Relaxed structures from a DFT study of interstitial As in CaF2 (Fm-3m)

They can include metastable forms and reference structures, such as a clean host or a free molecule. Learned potentials proposed many of the starting structures, and made any amorphous part.

A periodic cell (AsCa20F40, charge -1), relaxed in r2SCAN with forces of up to 0.24 eV/Å left:
61
Lattice="-2.7192 5.4383 8.1575 8.1575 5.4383 2.7192 -8.1575 5.4383 -2.7192" pbc="T T T"
F -7.24 6.255 -1.034
F -3.247 5.878 -0.489
Ca -2.764 8.019 -0.164
Ca -2.775 2.715 -0.069
Ca -5.383 5.324 -0.008
Ca -0.223 10.636 0.001
F -1.379 4.025 1.275
F 1.361 4.059 1.328
F 1.348 6.686 1.286
F 1.161 9.234 1.251
F -1.542 9.37 1.33
F -4.128 4.006 1.383
F -1.354 6.737 1.378
F -6.818 6.846 1.35
F -4.199 9.54 1.372
F 4.151 4.3 1.53
F -4.198 6.87 1.464
Ca -0.051 2.677 2.609
Ca -2.781 5.439 2.615
Ca -2.824 10.832 2.643
Ca 2.67 5.48 2.735
Ca -0.062 8.073 2.709
Ca -5.487 8.207 2.715
F -1.414 4.04 3.915
F -9.644 9.358 3.859
F -4.188 12.143 3.947
F -1.439 12.225 3.947
F 1.272 4.045 3.998
F 1.294 6.741 4.013
F 6.623 6.727 3.969
F 3.981 6.825 4.027
F -1.399 9.513 3.99
F 1.313 9.463 3.974
F -6.795 9.636 3.992
F -4.067 6.837 4.065
F -4.115 9.524 4.099
F -1.428 6.764 4.196
Ca -0.093 5.284 5.329
Ca -0.024 10.959 5.255
Ca -2.837 13.539 5.293
Ca -2.76 8.223 5.389
Ca 2.639 8.139 5.45
Ca -5.548 10.95 5.524
F 0.784 7.057 6.464
F 1.507 9.843 6.533
F -3.959 6.77 6.744
F -6.919 9.281 6.74
F -4.095 9.468 6.746
F 4.09 9.541 6.728
F -1.345 9.557 6.65
F -1.294 12.165 6.697
F -3.837 12.209 6.755
F 1.363 12.351 6.779
Ca 0.274 8.875 8.051
Ca -2.753 10.84 8.11
Ca 2.809 10.957 8.114
Ca -0.081 13.601 8.055
As -0.516 6.418 8.168
F 2.299 7.825 8.326
F 4.035 9.481 9.435
F 1.37 12.209 9.442

A periodic cell (AsCa20F40, charge -2, atomic moments summing to 0.6 μB), relaxed in r2SCAN with forces of up to 0.28 eV/Å left:
61
Lattice="-2.7192 5.4383 8.1575 8.1575 5.4383 2.7192 -8.1575 5.4383 -2.7192" pbc="T T T"
F -5.885 7.807 -0.371
Ca -5.5 5.583 -0.031
Ca -2.729 8.032 -0.013
Ca -3.037 2.954 0.089
As -0.575 1.861 0.561
F -2.131 4.874 0.666
F -1.066 6.944 1.22
F -4.008 9.537 1.288
F -1.388 9.487 1.304
F -4.441 4.206 1.398
F 1.174 4.431 1.424
F -4.008 6.799 1.379
F 1.374 9.586 1.377
F 1.649 7.009 1.535
F -6.843 6.703 1.561
Ca -5.399 8.181 2.626
Ca -2.607 11.044 2.55
Ca -2.77 5.341 2.733
Ca 2.734 5.412 2.709
Ca 0.029 8.181 2.712
Ca 0.111 2.817 3.021
F -4.18 6.835 3.944
F -9.412 9.125 3.906
F -4.044 9.548 3.89
F 3.942 6.795 3.994
F -1.352 6.853 4.028
F -1.416 9.548 4.017
F -4.094 12.171 3.965
F -1.268 4.242 4.115
F 1.286 6.802 4.127
F -6.769 9.473 4.063
F 1.239 9.505 4.096
F 1.422 4.207 4.217
F -1.273 12.159 4.189
F 5.763 8.242 5.147
Ca -2.737 13.515 5.215
Ca -2.787 8.122 5.268
Ca -5.45 10.846 5.328
Ca 2.671 8.145 5.422
Ca -0.024 5.487 5.533
Ca -0.021 10.761 5.519
F -3.048 5.936 5.926
F -4.236 9.331 6.481
F -3.997 12.091 6.607
F -1.364 9.234 6.715
F -6.934 9.592 6.744
F -6.668 12.183 6.7
F 1.425 6.845 6.758
F 4.017 9.491 6.775
F 1.381 12.179 6.83
F 1.347 9.489 6.858
F -1.322 11.988 6.933
F -0.838 6.208 7.515
Ca -2.655 15.753 7.896
Ca -2.861 10.666 7.976
Ca 2.813 10.841 8.141
Ca 0.095 13.51 8.138
Ca -0.043 8.174 8.313
F 3.979 9.202 9.41
F 1.379 9.588 9.49
F 1.627 12.281 9.462

A periodic cell (AsCa20F40, charge -3), relaxed in r2SCAN:
61
Lattice="-2.7192 5.4383 8.1575 8.1575 5.4383 2.7192 -8.1575 5.4383 -2.7192" pbc="T T T"
F -6.87 6.793 -1.384
F -4.266 4.003 -1.247
F -4.315 6.879 -1.131
Ca -2.662 8.209 -0.208
Ca -2.718 2.844 0.138
F -2.726 5.367 0.122
Ca -5.095 5.451 0.422
F -1.027 7.117 1.12
F 1.284 9.455 1.169
F -1.013 4.006 1.302
F -4.071 9.617 1.31
F -1.399 9.608 1.322
F 1.463 4.085 1.414
F 4.035 4.22 1.368
F 1.435 6.765 1.387
F -6.68 6.876 1.39
F -3.779 7.168 1.549
Ca -2.151 5.679 2.396
Ca 0.099 2.679 2.741
Ca 2.753 5.479 2.726
Ca 0.067 8.293 2.669
Ca -2.731 10.878 2.694
Ca -5.353 8.165 2.816
F 1.261 9.68 3.853
F -1.183 4.132 3.983
F -9.537 9.434 3.96
F -4.011 9.504 4.04
F 1.238 6.752 4.073
F 3.995 6.795 4.085
F -1.305 6.924 4.059
F -1.363 9.556 4.07
F -4.092 11.941 4.114
F -1.329 12.274 4.085
F 1.434 4.101 4.155
F 6.771 6.827 4.163
F -6.751 9.413 4.159
F -4.237 6.999 4.387
Ca -2.898 13.672 5.186
Ca 0.02 10.879 5.38
Ca -0.062 5.342 5.458
Ca -2.735 8.171 5.46
As 3.978 9.686 5.622
Ca 2.441 7.67 5.761
Ca -5.504 10.948 5.761
F 0.983 9.271 6.583
F -1.407 6.77 6.741
F -4.073 9.462 6.716
F -3.858 12.258 6.735
F -1.443 9.486 6.832
F 1.312 12.147 6.786
F -1.276 12.19 6.778
F 1.071 6.424 7.044
F -4.086 6.856 6.974
Ca 2.707 10.772 8.034
F 2.639 8.096 8.13
Ca -2.672 10.896 8.058
Ca -0.002 13.557 8.143
Ca -2.717 5.476 8.155
Ca 0.008 8.129 8.234
F 4.177 9.649 9.458
F 1.413 12.276 9.512

A periodic cell (AsCa39F78, charge -3), relaxed in r2SCAN:
118
Lattice="-8.1575 5.4383 8.1575 -8.1575 -8.1575 5.4383 8.1575 5.4383 8.1575" pbc="T T T"
F -1.333 -1.372 1.344
Ca -2.677 0.013 2.746
F -4.095 -4.066 4.103
F -4.071 -1.352 4.092
F -1.373 -1.369 4.074
F -1.347 1.348 4.097
F 1.359 1.338 4.095
F -4.041 1.358 4.131
Ca 0.017 -0.062 5.444
Ca 2.736 2.692 5.439
Ca -5.425 -5.433 5.463
Ca -2.715 -2.676 5.476
Ca -5.426 0.009 5.461
Ca -2.775 2.669 5.598
F -6.875 1.283 6.7
F -1.294 1.281 6.732
F -1.331 4.097 6.686
F -6.789 -6.787 6.82
F -6.801 -4.095 6.808
F -4.086 -4.03 6.805
F -6.779 -1.387 6.803
F -4.066 -1.335 6.826
F -1.357 -1.348 6.832
F 1.389 1.311 6.79
F 1.403 3.995 6.759
F 4.086 3.978 6.811
F -6.796 4.07 6.836
F -4.134 4.16 6.789
F -4.214 1.296 6.871
Ca -8.201 -5.471 8.137
Ca -5.433 -2.725 8.142
Ca -8.169 0.018 8.123
Ca 0.024 2.711 8.056
Ca -8.14 5.437 8.174
F -2.723 2.67 8.31
Ca 2.73 5.455 8.257
Ca -2.759 0.21 8.401
Ca -5.165 2.744 8.481
F -6.934 1.398 9.347
F -0.989 4.392 9.318
F -9.56 -4.137 9.489
F -6.81 -4.124 9.499
F -4.086 -4.09 9.521
F -6.928 -1.464 9.468
F -4.158 -1.47 9.509
F -9.556 -1.369 9.519
F -1.365 -1.34 9.545
F -9.566 1.331 9.517
F -1.004 1.331 9.515
F 1.497 1.343 9.529
F -6.736 4.136 9.533
F 4.141 4.061 9.547
F 1.468 4.039 9.554
F -3.895 4.428 9.684
Ca -2.159 2.999 10.609
Ca -8.24 -2.807 10.811
Ca -8.154 2.691 10.811
Ca -2.703 -2.73 10.85
Ca -10.897 0.01 10.902
Ca 0.05 -0.015 10.932
As -4.136 1.475 10.943
Ca 2.759 2.709 10.884
Ca -5.414 5.434 10.96
Ca 0.086 5.538 10.955
Ca -5.752 -0.452 11.117
F -7.132 1.223 12.124
F -4.07 -1.667 12.227
F -1.351 -1.351 12.247
F -9.575 -1.333 12.213
F -1.179 1.441 12.241
F -6.876 4.013 12.217
F -4.032 6.871 12.245
F 1.441 6.862 12.235
F -12.258 -1.338 12.258
F -9.638 1.38 12.262
F 1.424 1.369 12.263
F 1.384 4.086 12.252
F -1.273 4.218 12.286
F -1.32 6.857 12.271
F -7.087 -1.693 12.405
F -4.234 4.301 12.519
Ca -2.929 0.062 13.358
Ca -5.467 2.491 13.358
F -5.408 0.007 13.487
Ca -10.841 -2.718 13.553
Ca 0.021 2.712 13.633
Ca 0.058 8.182 13.624
Ca -8.144 -0.022 13.665
Ca -2.73 5.453 13.651
F -1.335 -1.386 14.95
F -1.355 1.344 14.939
F -3.999 1.479 14.928
F -6.757 4.056 14.939
F -3.99 -1.415 15.043
F -9.54 -1.286 15.006
F -12.237 -1.229 14.964
F -9.541 1.394 14.976
F -6.888 1.42 15.009
F -1.321 4.073 14.961
F -4.086 6.788 14.976
F -1.381 6.827 14.972
F -1.348 9.528 14.955
F -6.821 -1.397 15.067
F -3.984 4.128 15.098
Ca -5.386 0.053 16.173
Ca -10.87 0.033 16.324
Ca -2.716 2.707 16.321
Ca -8.164 2.768 16.316
Ca -5.418 5.396 16.312
Ca -2.72 8.155 16.319
F -4.084 1.337 17.673
F -9.495 1.38 17.679
F -6.788 1.38 17.67
F -6.801 4.075 17.696
F -4.093 4.056 17.742
F -4.046 6.787 17.683
Ca -5.452 2.691 19.044
F -6.779 4.067 20.423

A periodic cell (AsCa39F78, charge -3), relaxed in r2SCAN:
118
Lattice="-8.1575 5.4383 8.1575 -8.1575 -8.1575 5.4383 8.1575 5.4383 8.1575" pbc="T T T"
F -1.35 -1.366 1.34
Ca -2.711 0.006 2.693
F -4.088 -1.364 4.037
F -4.066 1.366 4.011
F -1.36 1.36 4.034
F 1.358 1.355 4.037
F -4.051 -4.088 4.089
F -1.39 -1.368 4.05
Ca -5.462 0.036 5.348
Ca -8.14 -8.138 5.434
Ca -5.461 -5.472 5.443
Ca -2.739 -2.711 5.404
Ca -0.012 0.037 5.395
Ca -2.716 2.707 5.409
Ca 2.682 2.764 5.4
F -6.891 -4.104 6.724
F -4.023 -1.368 6.729
F -6.58 -1.303 6.74
F -4.071 1.347 6.681
F -6.767 1.4 6.726
F -1.364 1.362 6.721
F 1.355 1.377 6.742
F -6.782 -6.812 6.804
F -4.172 -4.074 6.777
F -1.363 -1.362 6.757
F -6.8 4.111 6.777
F -4.07 4.069 6.772
F -1.355 4.058 6.845
F 1.362 4.097 6.77
F 4.081 4.066 6.789
F -8.759 -2.181 7.538
Ca -8.23 -5.411 8.09
Ca -5.511 -2.706 8.109
Ca -8.253 -0.06 8.057
Ca -2.747 -0.038 8.09
Ca -5.495 2.725 8.083
Ca 0.075 2.703 8.11
Ca -2.721 5.41 8.194
Ca 2.698 5.45 8.195
F -4.2 1.342 9.237
F -1.234 1.264 9.296
F -4.112 -1.398 9.414
F -6.847 1.34 9.444
F 1.441 1.327 9.439
F -4.076 4.033 9.433
F -6.824 -4.085 9.472
F -4.104 -4.024 9.498
F -6.788 -1.355 9.521
F -1.371 -1.342 9.491
F -6.779 4.074 9.511
F 1.361 4.057 9.495
F 4.074 4.068 9.517
F -9.503 -4.096 9.57
F -9.538 1.386 9.551
F -1.278 4.048 9.589
F -9.503 -1.309 9.749
Ca -2.673 2.474 10.552
Ca -5.412 -0.039 10.842
Ca 0.053 0.009 10.834
Ca -8.165 2.697 10.818
Ca 2.725 2.683 10.845
Ca -8.168 -2.713 10.856
Ca -2.742 -2.65 10.868
Ca -10.876 0.016 10.892
Ca -5.316 5.319 11
Ca -0.015 5.49 10.993
F -3.214 0.423 11.244
F -1.053 1.558 12.046
F -6.871 1.301 12.131
F 1.382 4.027 12.116
F -1.346 7.034 12.138
F -4.19 -1.554 12.227
F -6.849 -1.382 12.233
F -1.299 -1.314 12.218
F 1.481 1.313 12.197
F -6.908 4.063 12.219
F -4.083 6.928 12.234
F 1.415 6.892 12.157
F -12.236 -1.382 12.311
F -9.554 -1.395 12.315
F -9.512 1.358 12.252
As -3.485 3.564 12.83
Ca -2.8 0.023 13.392
F -0.465 5.072 13.498
Ca -8.199 -0.065 13.586
Ca -0.046 2.838 13.611
Ca 0.049 8.221 13.555
Ca -5.81 2.61 13.703
Ca -2.582 5.883 13.714
F -4.922 0.565 13.874
F -1.332 -1.428 14.911
F -9.653 1.377 14.927
F -1.366 9.636 14.926
F -12.237 -1.389 14.993
F -9.541 -1.379 14.979
F -6.84 -1.409 14.972
F -4.016 -1.434 14.981
F -1.754 1.123 15.02
F -7.137 1.28 15.04
F -6.902 4.183 14.97
F -4.184 6.951 14.962
F -1.226 7.109 15.066
F -4.922 2.626 15.785
F -2.746 5.045 15.835
Ca -5.408 0.14 16.157
Ca -10.93 0.069 16.277
Ca -8.187 2.772 16.348
Ca -2.697 2.831 16.332
Ca -5.256 5.312 16.255
Ca -2.742 8.184 16.346
F -4.018 1.286 17.694
F -9.541 1.445 17.664
F -6.791 1.396 17.675
F -6.784 4.087 17.667
F -4.076 6.805 17.692
F -4.088 4.091 17.849
Ca -5.408 2.701 18.995
F -6.773 4.055 20.368

A periodic cell (AsCa20F40, charge -1), relaxed in r2SCAN with forces of up to 0.18 eV/Å left:
61
Lattice="-2.7192 5.4383 8.1575 8.1575 5.4383 2.7192 -8.1575 5.4383 -2.7192" pbc="T T T"
As -4.104 6.822 -1.267
Ca -2.859 2.869 -0.015
Ca -5.671 5.218 0.133
Ca -2.493 8.35 0.231
F 1.072 1.605 1.181
F 1.359 6.833 1.242
F 1.247 9.7 1.235
F -1.367 4.195 1.31
F 1.39 4.228 1.295
F -6.756 6.825 1.336
F -4.013 9.736 1.301
F 4.082 3.806 1.388
F -1.201 6.891 1.371
F -1.235 9.704 1.447
F -4.041 4.354 1.49
F -3.755 7.185 1.755
F 2.859 8.393 2.572
Ca 0.017 2.852 2.658
Ca 2.756 5.574 2.674
Ca -5.419 8.242 2.687
Ca 0.142 8.199 2.711
Ca -2.628 11.007 2.687
Ca -2.642 5.574 2.764
F -3.987 9.568 3.946
F 1.409 4.119 4.042
F 1.353 6.764 4.007
F 6.696 6.966 4.048
F -3.939 12.385 3.991
F -1.295 4.199 4.054
F -1.301 6.928 4.054
F 4.129 6.864 4.118
F -9.46 9.648 4.061
F -6.719 9.601 4.083
F -1.351 9.64 4.071
F -1.279 12.371 4.064
F -4.065 6.818 4.203
F 1.201 9.527 4.269
Ca -5.192 11.002 5.197
Ca 2.777 8.235 5.34
Ca 0.059 5.499 5.418
Ca -2.734 8.239 5.368
Ca -2.618 13.734 5.431
Ca -0.011 11.037 5.477
F 1.433 6.903 6.544
F -1.374 6.89 6.661
F -4.116 9.579 6.707
F -1.444 9.676 6.698
F -6.713 10.09 6.718
F -3.773 12.304 6.683
F -4.107 6.932 6.807
F 1.339 9.647 6.829
F 4.123 9.576 6.817
F 1.424 12.348 6.783
F -1.22 12.408 6.803
Ca -0.16 8.298 7.951
Ca -2.751 5.619 8.084
Ca 2.76 10.886 8.136
Ca -2.726 10.963 8.112
Ca 0.039 13.727 8.267
F 1.448 12.155 9.422
F 4.117 9.62 9.544

A periodic cell (AsCa39F78, charge -1), relaxed in r2SCAN:
118
Lattice="-8.1575 5.4383 8.1575 -8.1575 -8.1575 5.4383 8.1575 5.4383 8.1575" pbc="T T T"
F -1.401 -1.329 1.332
Ca -2.731 -0.016 2.729
F 1.335 1.409 4.019
F -4.129 -4.096 4.062
F -4.099 -1.385 4.07
F -1.495 -1.401 4.092
F -4.084 1.336 4.091
F -1.363 1.342 4.053
Ca -5.465 -5.44 5.413
Ca -2.758 -2.768 5.437
Ca -5.421 -0.025 5.431
Ca -0.024 -0.03 5.416
Ca -2.73 2.693 5.416
Ca 2.721 2.669 5.408
F -6.907 -6.757 6.696
F -4.079 4.049 6.721
F -6.815 -4.089 6.784
F -4.128 -4.119 6.8
F -6.736 -1.38 6.804
F -4.065 -1.393 6.784
F -1.361 -1.395 6.798
F -6.759 1.332 6.785
F -4.061 1.328 6.808
F -1.359 1.339 6.756
F 1.378 1.296 6.76
F -1.354 4.043 6.753
F 1.387 4.038 6.752
F -6.809 4.065 6.789
F 4.059 4.123 6.782
Ca -8.208 -5.432 8.111
Ca -2.73 -0.045 8.136
Ca -5.429 2.683 8.14
Ca 0.07 2.703 8.081
Ca -5.439 -2.743 8.159
Ca -8.083 -0.008 8.209
F -4.046 4.037 9.3
F -1.259 1.29 9.391
F -6.871 4.049 9.392
F -1.26 4.095 9.392
F -4.082 -4.196 9.496
F -9.512 -4.105 9.501
F -6.804 -4.085 9.486
F -9.489 -1.353 9.548
F -6.765 -1.363 9.535
F -4.089 -1.414 9.484
F -1.391 -1.382 9.521
F -9.549 1.342 9.514
F -4.026 1.289 9.543
F -6.768 1.357 9.526
F 1.38 1.354 9.502
F 1.393 4.058 9.474
F 4.066 4.09 9.5
Ca -2.498 2.709 10.642
Ca -5.648 5.451 10.696
Ca -8.16 -2.763 10.846
Ca -2.728 -2.759 10.841
Ca -8.263 2.724 10.822
Ca 2.719 2.725 10.847
Ca -10.899 -0.015 10.883
Ca -0.004 -0.028 10.866
Ca 0.039 5.418 10.873
Ca -5.468 0.021 11.001
F -3.976 -1.375 12.111
F -7.035 1.381 12.15
F -7.135 4.181 12.064
F -6.89 -1.457 12.172
F -9.547 -1.401 12.22
F -1.374 -1.357 12.213
F -9.604 1.314 12.249
F -1.402 1.31 12.167
F 1.337 1.34 12.207
F -4.049 1.839 12.18
F -1.117 4.02 12.162
F 1.442 4.065 12.231
F 1.376 6.789 12.242
F -12.258 -1.37 12.287
F -4.105 6.517 12.272
F -1.329 6.796 12.273
As -4.14 3.959 12.379
Ca -10.888 -2.733 13.55
Ca -0.071 -2.701 13.535
F -5.353 0.104 13.47
Ca -5.421 -2.607 13.566
Ca -8.177 -0.09 13.583
Ca -2.882 0.071 13.604
Ca 0.015 2.687 13.574
Ca 0.044 8.162 13.59
Ca -5.77 2.35 13.754
Ca -2.493 5.515 13.816
F -1.415 -1.334 14.918
F -1.403 1.369 14.921
F -4.039 6.921 14.936
F -1.374 9.517 14.919
F -12.304 -1.374 14.955
F -9.558 -1.402 14.961
F -6.847 -1.445 14.98
F -4.034 -1.405 15.027
F -9.617 1.313 14.956
F -6.805 3.987 14.975
F -1.175 4.068 14.992
F -7.064 1.216 15.149
F -4.102 1.528 15.098
F -1.234 6.885 15.067
F -3.733 4.414 15.39
Ca -10.903 -0.095 16.315
Ca -5.441 -0.037 16.27
Ca -5.429 5.427 16.33
Ca -2.746 8.197 16.32
Ca -8.235 2.701 16.366
Ca -2.683 2.749 16.371
F -9.535 1.31 17.667
F -4.077 1.321 17.677
F -6.79 1.358 17.701
F -6.829 4.066 17.662
F -4.077 6.799 17.67
F -4.112 4.044 17.826
Ca -5.448 2.683 19.039
F -6.807 4.062 20.357

A periodic cell (AsCa20F40, charge +1), relaxed in r2SCAN with forces of up to 0.13 eV/Å left:
61
Lattice="-2.7192 5.4383 8.1575 8.1575 5.4383 2.7192 -8.1575 5.4383 -2.7192" pbc="T T T"
F -6.775 6.845 -1.364
F -4.051 4.097 -1.311
F -4.046 6.85 -1.338
Ca 0.034 0.033 0.011
Ca -2.624 2.726 0.011
Ca 0.031 5.469 0.012
Ca -5.416 5.564 -0.049
Ca -2.692 8.212 0
F 1.374 4.086 1.346
F -3.935 4.157 1.273
F 1.413 6.823 1.317
F -6.79 6.867 1.34
F -4.017 6.867 1.345
F -1.32 4.132 1.381
F -1.311 6.845 1.36
F -1.303 9.525 1.351
F -4.065 9.574 1.384
F 1.403 9.57 1.362
Ca 2.754 5.391 2.572
Ca 0.023 2.776 2.735
Ca -2.629 5.564 2.718
Ca -5.405 8.15 2.729
Ca 0.035 8.162 2.67
Ca -2.528 10.83 2.732
F 1.259 6.682 3.93
F 4.272 6.683 3.953
F 1.298 9.594 3.979
F -1.364 4.097 4.082
F 1.409 4.134 4.109
F -1.338 6.85 4.089
F 6.882 6.823 4.108
F -4.021 6.87 4.119
F -9.506 9.526 4.109
F -1.289 9.536 4.097
F -6.745 9.573 4.074
F -4.062 9.577 4.069
F -1.315 12.289 4.092
F -3.91 12.124 4.248
Ca -0.124 5.392 5.446
Ca 2.754 6.805 5.448
Ca -2.674 8.214 5.443
As 2.752 9.581 5.449
Ca -0.025 11.003 5.462
Ca -2.689 13.603 5.511
Ca -5.408 10.83 5.607
F -4.034 6.846 6.823
F -1.378 6.823 6.789
F -4.027 9.525 6.83
F -1.336 9.573 6.799
F -1.342 12.284 6.82
F 1.364 12.306 6.835
F 1.236 6.683 6.943
F 1.279 9.597 6.905
F 4.21 9.599 6.922
F -4.064 12.26 6.86
Ca -0.026 8.162 8.166
Ca 2.768 11.003 8.226
Ca 0.04 13.654 8.18
F 1.402 9.537 9.489
F 4.102 9.571 9.538
F 1.396 12.287 9.516

A periodic cell (AsCa39F78, charge +1), relaxed in r2SCAN with forces of up to 0.13 eV/Å left:
118
Lattice="-8.1575 5.4383 8.1575 -8.1575 -8.1575 5.4383 8.1575 5.4383 8.1575" pbc="T T T"
F -1.392 -1.335 1.349
Ca -2.725 0.008 2.743
F -4.082 -4.092 4.082
F -4.082 -1.368 4.077
F -1.383 -1.341 4.086
F -4.084 1.354 4.085
F -1.358 1.357 4.086
F 1.367 1.354 4.077
Ca -5.439 -5.483 5.419
Ca -2.717 -2.733 5.423
Ca -5.439 -0.006 5.424
Ca 0.002 0.015 5.442
Ca -2.744 2.691 5.429
Ca 2.72 2.698 5.435
F -6.791 -6.816 6.804
F -6.809 -4.124 6.769
F -4.067 -4.125 6.766
F -6.799 -1.377 6.755
F -4.076 -1.377 6.756
F -1.343 -1.379 6.781
F -4.082 1.35 6.794
F -6.796 1.351 6.791
F -1.351 1.356 6.788
F 1.361 1.372 6.801
F -1.395 4.038 6.815
F -6.802 4.093 6.765
F -4.075 4.093 6.764
F 1.376 4.095 6.784
F 4.065 4.096 6.785
Ca -5.437 -2.811 7.988
Ca -8.218 -0.028 8.099
Ca -2.66 -0.027 8.101
Ca -5.439 2.801 8.057
Ca -8.143 -5.462 8.165
Ca 0.01 2.709 8.158
Ca 2.719 5.355 8.33
F -6.945 -1.51 9.366
F -3.93 -1.508 9.372
F -6.907 1.4 9.412
F -3.971 1.4 9.412
F -9.547 -4.118 9.502
F -6.784 -4.067 9.535
F -4.089 -4.069 9.531
F -9.561 -1.372 9.518
F -1.313 -1.371 9.515
F -9.532 1.362 9.511
F -1.347 1.362 9.513
F 1.364 1.361 9.518
F -6.826 4.086 9.484
F -4.051 4.086 9.485
F -1.328 4.102 9.504
F 1.349 4.048 9.552
F 4.088 4.047 9.551
Ca -8.328 -2.806 10.877
Ca -2.548 -2.804 10.878
Ca -5.441 -1.346 10.879
Ca -10.897 0.004 10.872
Ca 0.02 0.004 10.872
As -5.439 1.411 10.877
Ca 2.719 2.689 10.908
Ca -8.257 2.805 10.87
Ca -2.623 2.804 10.871
Ca -5.438 5.394 10.875
Ca 0.003 5.445 10.9
F -12.244 -1.369 12.229
F -9.561 -1.365 12.233
F -1.318 -1.363 12.234
F 1.362 1.346 12.244
F -9.528 1.361 12.232
F -1.353 1.36 12.23
F -1.339 4.095 12.245
F 1.361 4.07 12.231
F -4.084 6.793 12.235
F -1.363 6.795 12.242
F 1.364 6.792 12.244
F -6.91 1.408 12.338
F -3.975 1.406 12.344
F -6.83 4.097 12.263
F -4.047 4.096 12.261
F -6.951 -1.506 12.387
F -3.93 -1.505 12.387
Ca -16.301 -2.709 13.597
Ca -10.892 -2.71 13.597
Ca -0.004 2.705 13.581
Ca -2.721 5.452 13.599
Ca 0.023 8.13 13.586
Ca -8.219 -0.019 13.654
Ca -2.66 -0.02 13.655
Ca -5.439 2.812 13.686
F -1.376 4.057 14.936
F -1.37 6.795 14.947
F -12.244 -1.38 14.959
F -9.533 -1.371 14.973
F -6.798 -1.361 15.001
F -4.081 -1.362 15.004
F -1.345 -1.37 14.972
F -9.534 1.356 14.97
F -6.795 1.366 14.957
F -4.08 1.366 14.958
F -1.344 1.355 14.972
F -6.802 4.108 14.978
F -4.076 4.107 14.979
F -4.08 6.808 14.956
F -1.324 9.478 14.97
Ca -10.891 -0.023 16.321
Ca -5.439 0.013 16.331
Ca -8.139 2.714 16.308
Ca -2.738 2.712 16.309
Ca -5.438 5.457 16.333
Ca -2.729 8.148 16.315
F -9.488 1.321 17.66
F -6.798 1.36 17.667
F -4.081 1.359 17.672
F -6.789 4.082 17.67
F -4.083 4.082 17.667
F -4.083 6.801 17.676
Ca -5.438 2.733 19.007
F -6.793 4.069 20.384

A periodic cell (AsCa20F40, charge -2, atomic moments summing to 0.6 μB), relaxed in r2SCAN with forces of up to 0.11 eV/Å left:
61
Lattice="-2.7192 5.4383 8.1575 8.1575 5.4383 2.7192 -8.1575 5.4383 -2.7192" pbc="T T T"
Ca -8.06 5.436 -2.647
F -6.672 6.703 -1.3
F -4.067 6.934 -1.274
Ca -2.623 8.247 -0.046
Ca -2.623 2.819 0.083
Ca -5.194 5.564 0.161
F -2.904 5.107 0.285
F 1.228 9.252 1.107
F -1.092 6.99 1.25
F -0.979 4.006 1.37
F 1.571 3.977 1.375
F 1.45 6.665 1.351
F -1.376 9.61 1.382
F -4.028 9.679 1.409
F 4.152 4.225 1.523
F 4.181 6.938 1.518
F -6.639 6.979 1.525
F -3.794 7.109 1.556
Ca -2.241 5.514 2.441
Ca 2.78 5.47 2.72
Ca 0.197 2.66 2.761
Ca 0.036 8.244 2.76
Ca -5.272 8.296 2.757
Ca -2.653 10.95 2.755
F 1.074 10.002 3.488
F -1.289 4.065 4.005
F 1.319 6.729 3.99
F -6.891 9.161 3.987
F -9.52 9.542 3.976
F 1.43 4.155 4.081
F -1.402 6.807 4.067
F 4.109 6.899 4.126
F -1.466 9.512 4.08
F -4.111 9.743 4.106
F -3.959 12.222 4.142
F -1.232 12.244 4.085
F 6.869 6.851 4.165
F -4.47 7.308 4.579
Ca -0.036 5.366 5.427
Ca 0.106 10.769 5.366
Ca -2.73 13.65 5.365
Ca -2.633 8.175 5.518
Ca 2.555 7.656 5.618
F 0.517 8.53 5.73
As 3.458 10.155 5.705
Ca -5.409 10.844 5.698
F -6.992 9.519 6.707
F -1.442 12.308 6.689
F -1.324 6.786 6.841
F -3.978 9.469 6.79
F -4.027 12.278 6.793
F 1.326 6.298 6.941
F -1.36 9.598 6.876
F -3.979 6.817 7.02
F 0.919 11.547 7.28
F 2.42 8.587 7.705
Ca 0.168 8.18 8.064
Ca -2.625 10.917 8.097
Ca -0.019 13.465 8.132
Ca 2.782 10.949 8.343
F 4.213 9.574 9.529
